Computed values

CuAsO2 [P-1], sheet, 1 layer
functional: r2SCAN+D3(BJ)
harmonic mean of the directional hole effective masses: 0.913 mₑ

LiZnCl3 [C2/m], neutral Cl interstitial, 30-atom cell, from the pure elements
functional: rVV10
E_form: 0.85 eV

Au₃In₄ intermetallic [I4̄3d, #220], neutral In_Au center, calculated in a cell of 28 atoms
functional: HSE
electronic density of states near the Fermi level (within about 0.4 eV): 0.299 states/eV per atom

Hf₂MoPt intermetallic [P4/mmm, #123], neutral V_Pt center, 32-atom simulation cell, with respect to the elemental phases
functional: r²SCAN
E_form: 3.19 eV

NbSn₃S₈ (niobium tin sulfide) [P3m1, #156]
functional: rVV10
electronic density of states near the Fermi level (within about 0.4 eV): 0.230 states/eV per atom

LiCuAl₂Se₄ (lithium copper aluminum selenide) [I4̄, #82], neutral V_Li center, calculated in a cell of 64 atoms
functional: r²SCAN
remark: doubtful: the moment doesn't fit the electron count, so bands are partly filled on this k-mesh
net magnetic moment of the simulation cell (spin only): 0.751 μB
largest local magnetic moment (spin contribution): 0.081 μB

Zr₃In intermetallic [I4/mmm, #139]
functional: r2SCAN+SOC
electronic density of states near the Fermi level (within about 0.4 eV): 0.883 states/eV per atom

Zr₂NbSnS₆Te₂ [Cm, #8]
functional: r2SCAN+D3(BJ)
electronic density of states near the Fermi level (within about 0.4 eV): 0.251 states/eV per atom
energy of mixing ΔE_mix (reference states: ZrSnS₃Te and ZrNbS₃Te, both in space group P3m1): -3.290 meV/atom

face-centered cubic thulium
functional: LDA+U
V/N: 30.6 A^3/atom
measured: Tm (P63/mmc): volume = 30.10 Å³/atom (diffraction)

In5AsSb4 [C2/m], neutral Sb vacancy (site 2 of 2), 30-atom cell, from the pure elements
functional: PET-OMat-S (machine-learned potential)
E_form: 0.38 eV

GdNiZn intermetallic [P31m, #157], Ag_Ni center (9-fold site), 1/9 substitution
functional: GGA-PBEsol
electronic density of states near the Fermi level (within about 0.4 eV): 0.734 states/eV per atom
DOS spin polarization near EF: -3.82 %
net magnetic moment of the simulation cell (spin only): 64.08 μB
largest local magnetic moment (spin contribution): 6.985 μB

L12 Pt₃In [Pm3̄m, #221], Ti_In center, 1/8 substitution
functional: HSE12
electronic density of states near the Fermi level (within about 0.4 eV): 0.482 states/eV per atom